Simulation summary

Measurements on SrNb2O6 (P21/c) find a band gap of 4.18 eV (powder, UV-vis diffuse reflectance absorption edge). When monoclinic SrNb2O6 is calculated with HSE06, the calculated band gap is 4.61 eV. When Cs2ZrO3 [Cmcm] is calculated with PBE0, the calculated band gap is 6.17 eV. We ran G0W0 with spin-orbit coupling on SrTcN3 [C2/c, No. 15] and found that its calculated band gap is 2.79 eV. When CdZn2Te3 [Cc, No. 9] is calculated with G0W0 with spin-orbit coupling, the calculated band gap is 1.90 eV. When Mg2SCl2 [P-3m1, No. 164] is calculated with r²SCAN, the calculated band gap is 4.71 eV. We ran HSE06 on BaCdPF [P4/nmm, No. 129] and found that its calculated band gap is 1.87 eV. When La3ScO6 [R-3, No. 148] is calculated with HSE06, the calculated band gap is 5.64 eV. We ran HSE06 on AgMgGaSe3 [Cm] and found that its calculated band gap is 1.30 eV.